orthorhombic Hf2TaGeO8 (space group Pmm2), at 6 GPa / GGA-PBEsol / unit-cell parameter a 3.489 Å / cell parameter along the b axis 3.486 Å / lattice parameter c 10.20 Å / density 9.887 g/cc / average nearest-neighbour interatomic distance 2.000 Å / shortest O nearest-neighbour distance 1.936 Å
α-Ti (space group P63/mmc) / GGA-PBEsol / V/N 16.6 Å³ per atom [lab value: volume = 17.66 Å³/atom (diffraction)]
NbW3Se8 (space group P-6m2), +3% biaxial strain in the (0001) plane / LAK / computed band-gap energy 0.00 eV
tetragonal Fe3Cu5 (space group P4mm) / MACE-MPA-0 (machine-learned potential) / V/N 12.0 Å³ per atom
rhombohedral CuRh2N2Cl2 (space group R3m) / GGA-PBEsol / N(E) within ~0.4 eV of EF 0.435 states/eV per atom
cubic lithium bismuthide (space group Fm-3m) / r2SCAN meta-GGA / electron effective mass m* 0.33 mₑ
hexagonal AlBNP (space group P-6m2), -0.8% biaxial strain in the (0001) plane / PBE+D3(BJ) (remark: doubtful) / average ε∞ 11.35
MnBiSbTe4, ultrathin sheet, +3.6% biaxial strain in its plane / PET-OMat-S (machine-learned potential) / E_strained − E_unstrained 17.39 meV atom⁻¹ / average in-plane stress (tensile positive) 3.192 N/m
tetragonal BaLaAlO4 (space group I4mm) / GGA-PBEsol / heat of formation -3.20 eV/atom
tetragonal ordered Zr0.5Hf0.5O2 (space group I-4m2), on the lattice of ZrTiO4 / GGA-PBE / computed band-gap energy 4.21 eV
monoclinic ordered Hf0.5Zr0.5N (space group C2/m), on the lattice of HfTiN2 / GGA-PBEsol / N(E) within ~0.4 eV of EF 0.275 states/eV per atom
SnZnTe2, ultrathin sheet, +3% biaxial strain in its plane / GGA-PBE (remark: doubtful) / IP 5.65 eV